Formula, Symmetry, System, Theory, Result, experiment
(110)-oriented Al2CS surface, "I-42d, tetragonal", 8.9 Å slab, HSE, theoretical smallest direct gap 1.853 eV, -
Hf2S3Se, Pm, -, HISS+SOC, theoretical smallest direct gap 2.023 eV; hole mass (harmonic mean over directions) 0.347 m_e, -
Cs2CeCl6 (dicesium cerium hexachloride), "P-3m1, trigonal", "(0001)-oriented surface, 18.0 Å slab", N12-SX, theoretical smallest direct gap 3.990 eV, -
CsIF6, R-3, -, GGA-PBEsol, theoretical smallest direct gap 4.095 eV, -
Zn5S4Te, I-4, "(100) surface, 13.0 Å film", r²SCAN, theoretical smallest direct gap 2.164 eV, -
LiLuSTe, P3m1, -, HISS+SOC, theoretical smallest direct gap 3.593 eV; hole mass (harmonic mean over directions) 0.327 m_e, -
ordered ReS0.5Se0.5Te, "P-1, triclinic", "nanosheet, 2-layer-thick film", HSE06+D3(BJ), theoretical smallest direct gap 1.610 eV; hole mass (harmonic mean over directions) 1.770 m_e, -
(110)-oriented chalcopyrite-ordered GaAs0.5Sb0.5 surface, -, 6.3 Å slab, TASK, theoretical smallest direct gap 1.067 eV, "bulk GaAs0.5Sb0.5 (alloy, F-43m): band gap 0.81 eV"
(010)-oriented Ga2BiSbO8 surface, "Cmmm, orthorhombic", 10.0 Å slab, N12, theoretical smallest direct gap 0.586 eV, -
(101)-oriented Rb2TeCl2Br4 surface, "I4/m, tetragonal", 18.3 Å slab, SCAN+rVV10, theoretical smallest direct gap 2.434 eV, -
HfSn2S3Se3, R3, -, HSE06+D3, theoretical smallest direct gap 1.637 eV, -
SrMg2CrN4, Pmn21, -, HSE, theoretical smallest direct gap 2.962 eV, -
γ′-gallium monoselenide, -, -, HSE06+D3, theoretical smallest direct gap 1.764 eV, "GaSe (ε, P-6m2): smallest direct gap 2.03 eV (single crystal, 300 K, from excitonic lineshape fit to absorption edge, E perpendicular to c, optical absorption)"
ordered In0.625Ga0.375Te0.25Se0.75, "Cm, monoclinic", "nanosheet, 2-layer-thick film", HSE06+D3, theoretical smallest direct gap 1.883 eV, -
Pb4SnSe2Te3, Cm, "(010) surface, 8.9 Å film", HSEsol, theoretical smallest direct gap 1.469 eV, -
(11-20)-oriented In3Al2N4As surface, "R3m, rhombohedral", 7.0 Å slab, SCAN+rVV10, theoretical smallest direct gap 0.474 eV, -
(101)-oriented ordered Li2S0.5Se0.5 surface, "P4/mmm, tetragonal", 13.4 Å slab, DFT-LDA, theoretical smallest direct gap 3.159 eV, -
(010)-oriented ordered In0.6Al0.4P0.2Sb0.8 surface, "Cm, monoclinic", 4.4 Å slab, HSE, theoretical smallest direct gap 2.017 eV, -
(010)-oriented SrBiO2Cl surface, "P21/m, monoclinic", 4.2 Å slab, GGA-PBEsol, theoretical smallest direct gap 3.198 eV, bulk SrBiO2Cl (Cmcm): band gap 3.5 eV (powder)
CdZn4S2Te3, Cm, "(010) surface, 4.2 Å film", r²SCAN, theoretical smallest direct gap 2.892 eV, -
(100)-oriented GaB2As2Sb surface, "Imm2, orthorhombic", 3.5 Å slab, GGA-PBEsol, theoretical smallest direct gap 1.125 eV, -
RbHgF2Br, P21/m, -, HISS, theoretical smallest direct gap 4.511 eV, -
(100)-oriented ordered Mg0.25Cd0.25Zn0.5O surface, "I-4m2, tetragonal", 8.8 Å slab, HSEsol, theoretical smallest direct gap 2.524 eV, -
Cd2HgSe2Te, Cm, "(010) surface, 6.6 Å film", HISS, theoretical smallest direct gap 2.280 eV, -